wurtzite CdS: calculated and measured properties

Electron mobility at 300 K. Experiment gives 250 cm²/(V s) (295 K). Calculations give 385.4 cm²/(V s) with PBEsol on HSE06 bands+SOC.

C44. In the lab it is 15.04 GPa (hexagonal, single crystal, constant electric field), 14.89 GPa (quoted from Bolef et al.), 14.7 GPa (hexagonal, single crystal, 293 K, ultrasonic) and 14.3 GPa (hexagonal, single crystal). Calculations give 14.2 GPa with r²SCAN+D3, 14 GPa with BEEF-vdW, 13.9 GPa with r²SCAN+rVV10, 13.4 GPa with revTPSS, 10.26 GPa with revPBE+D3(BJ), 16.4 GPa with HSEsol, 12.3 GPa with PBE+D3, 16.2 GPa with PBE0, 15.12 GPa with WC, 16.2 GPa with hybrid DFT (HSE06), 14.76 GPa with DFT (r2SCAN), 14.6 GPa with HSE06+D3, 15.01 GPa with DFT (PBEsol) and 15.47 GPa with DFT-LDA.

Shear modulus. In the lab it is 15 GPa (hexagonal, polycrystal, 293 K). Calculations give 15.7 GPa with vdW-DF3-opt2, 15.4 GPa with vdW-DF-cx, 13.51 GPa with SevenNet-0 (machine-learned potential), 16 GPa with r²SCAN+rVV10, 14.89 GPa with PET-MAD-S 1.6 (machine-learned potential), 17.32 GPa with DFT (PBEsol), 18.5 GPa with PBE0, 15.01 GPa with PET-OMAD-S+D3(BJ) (machine-learned potential), 17.2 GPa with DFT (PBE), 17.31 GPa with BLYP, 16.89 GPa with DFT (r2SCAN), 18.5 GPa with hybrid DFT (HSE06), 15.85 GPa with PET-OMat-S+D3(BJ) (machine-learned potential) and 18.09 GPa with LDA+U.

C13. In the lab it is 46.16 GPa (hexagonal, single crystal, 298 K). Calculations give 45.39 GPa with DFT (PBEsol), 37.83 GPa with DFT (PBE), 44.65 GPa with DFT (r2SCAN), 42.99 GPa with PBE+D3(BJ), 41.84 GPa with PBE+rVV10L, 51.67 GPa with PBEsol+D3(BJ), 45.8 GPa with SCAN, 50 GPa with DFT-LDA, 41.4 GPa with revTPSS, 40.7 GPa with rVV10, 42.3 GPa with hybrid DFT (HSE06), 45.26 GPa with SevenNet-l3i5+D3(BJ) (machine-learned potential), 43.1 GPa with PBE0 and 37.21 GPa with PET-OMat-S (machine-learned potential).